Simulation summary

Task: estimate the r2SCAN result for CoCu4In (space group F-43m) (remark: not the ground state; doubtful).
Answer: longitudinal speed of sound in a polycrystal 4.073 km/s, transverse speed of sound in a polycrystal 1.134 km/s and elastic Debye temperature 162.4 K

Task: estimate the r2SCAN result for BeCdGe$_{2}$P$_{4}$ (space group I$\bar{4}$).
Answer: longitudinal speed of sound in a polycrystal 6.083 km/s, transverse speed of sound in a polycrystal 3.557 km/s and elastic Debye temperature 433.4 K

Task: estimate the PBEsol result for C$_{2}$Mg$_{2}$ScSn$_{2}$Ti$_{3}$ (space group Fmmm).
Answer: longitudinal speed of sound in a polycrystal 6.634 km/s, transverse speed of sound in a polycrystal 3.963 km/s and elastic Debye temperature 519.5 K

Task: estimate the MACE-MPA-0 (machine-learned potential) result for CaYCdAg (space group F-43m).
Answer: longitudinal speed of sound in a polycrystal 3.730 km/s, transverse speed of sound in a polycrystal 2.063 km/s and elastic Debye temperature 230.8 K

Task: estimate the PET-OMAD-S (machine-learned potential) result for MgRh$_{4}$Y (space group F$\bar{4}$3m).
Answer: longitudinal speed of sound in a polycrystal 5.395 km/s, transverse speed of sound in a polycrystal 2.801 km/s and elastic Debye temperature 367.3 K

Q: What does SevenNet-0 (machine-learned potential) give for CuPdV$_{6}$ (space group Pm$\bar{3}$)?
A: The longitudinal speed of sound in a polycrystal is 5.770 km/s, the transverse speed of sound in a polycrystal is 2.497 km/s and the elastic Debye temperature is 352.1 K.

Task: estimate the SevenNet-l3i5 (machine-learned potential) result for Zr6CuGa (space group Pm-3).
Answer: longitudinal speed of sound in a polycrystal 4.265 km/s, transverse speed of sound in a polycrystal 1.886 km/s and elastic Debye temperature 232.0 K

Task: estimate the r2SCAN result for CoSi (space group C2/m).
Answer: longitudinal speed of sound in a polycrystal 7.558 km/s, transverse speed of sound in a polycrystal 4.099 km/s and elastic Debye temperature 620.5 K
As measured, CoSi (P213) has a Debye temperature of 625 K (single crystal, from elastic constants, from measured low-temperature elastic constants).

Task: estimate the PBEsol result for WFe2Ni (space group I4/mmm).
Answer: longitudinal speed of sound in a polycrystal 5.754 km/s, transverse speed of sound in a polycrystal 3.041 km/s and elastic Debye temperature 446.7 K

Q: What does HSEsol give for CuGaSSe (space group Cc)?
A: The longitudinal speed of sound in a polycrystal is 5.008 km/s, the transverse speed of sound in a polycrystal is 2.655 km/s and the elastic Debye temperature is 326.6 K.

Q: What does PBEsol give for SrCaMgAsP (space group Cmc21)?
A: The longitudinal speed of sound in a polycrystal is 5.120 km/s, the transverse speed of sound in a polycrystal is 3.071 km/s and the elastic Debye temperature is 346.6 K.

Task: estimate the HSE06 result for Ge$_{2}$Mo$_{2}$SiTi$_{3}$W (space group Amm2).
Answer: longitudinal speed of sound in a polycrystal 6.117 km/s, transverse speed of sound in a polycrystal 3.232 km/s and elastic Debye temperature 433.7 K

Q: What does r2SCAN give for Al$_{4}$As$_{5}$Ga (space group I$\bar{4}$m2)?
A: The longitudinal speed of sound in a polycrystal is 5.825 km/s, the transverse speed of sound in a polycrystal is 3.362 km/s and the elastic Debye temperature is 391.7 K.

Q: What does PET-OMat-S (machine-learned potential) give for MoNbTaW (space group F$\bar{4}$3m)?
A: The longitudinal speed of sound in a polycrystal is 4.751 km/s, the transverse speed of sound in a polycrystal is 2.106 km/s and the elastic Debye temperature is 275.2 K.

Q: What does PET-OMAD-S (machine-learned potential) give for Tl4SbBi3 (space group P-43m)?
A: The longitudinal speed of sound in a polycrystal is 2.329 km/s, the transverse speed of sound in a polycrystal is 1.101 km/s and the elastic Debye temperature is 108.7 K.

Q: What does PBEsol give for AlGaInSb$_{3}$ (space group Cm)?
A: The longitudinal speed of sound in a polycrystal is 4.001 km/s, the transverse speed of sound in a polycrystal is 2.235 km/s and the elastic Debye temperature is 236.7 K.

Task: estimate the r2SCAN result for Ce$_{3}$CrN (space group Pm$\bar{3}$m) (remark: doubtful).
Answer: longitudinal speed of sound in a polycrystal 3.185 km/s, transverse speed of sound in a polycrystal 2.069 km/s and elastic Debye temperature 233.4 K

Q: What does PBEsol give for Ca3Pd2 (space group Immm)?
A: The longitudinal speed of sound in a polycrystal is 3.879 km/s, the transverse speed of sound in a polycrystal is 1.910 km/s and the elastic Debye temperature is 219.5 K.

Task: estimate the PBEsol result for C$_{2}$NTi$_{6}$Zr$_{3}$ (space group C2/m).
Answer: longitudinal speed of sound in a polycrystal 6.598 km/s, transverse speed of sound in a polycrystal 3.719 km/s and elastic Debye temperature 497.5 K

Task: estimate the PBEsol result for AgCu$_{2}$Sr$_{2}$ (space group Immm).
Answer: longitudinal speed of sound in a polycrystal 3.356 km/s, transverse speed of sound in a polycrystal 1.634 km/s and elastic Debye temperature 192.0 K

Task: estimate the PBEsol result for NbRu$_{3}$Ta (space group Cmcm).
Answer: longitudinal speed of sound in a polycrystal 5.310 km/s, transverse speed of sound in a polycrystal 2.452 km/s and elastic Debye temperature 331.0 K

Task: estimate the PBEsol result for HfN$_{2}$Ti$_{2}$Zr (space group Pm).
Answer: longitudinal speed of sound in a polycrystal 6.522 km/s, transverse speed of sound in a polycrystal 3.593 km/s and elastic Debye temperature 497.9 K

Q: What does PET-OMat-S (machine-learned potential) give for MnOZr$_{3}$ (space group Pm$\bar{3}$m)?
A: The longitudinal speed of sound in a polycrystal is 5.546 km/s, the transverse speed of sound in a polycrystal is 2.863 km/s and the elastic Debye temperature is 363.4 K.

Q: What does SevenNet-l3i5 (machine-learned potential) give for Ca2AuCu (space group Fm-3m)?
A: The longitudinal speed of sound in a polycrystal is 3.439 km/s, the transverse speed of sound in a polycrystal is 1.797 km/s and the elastic Debye temperature is 209.0 K.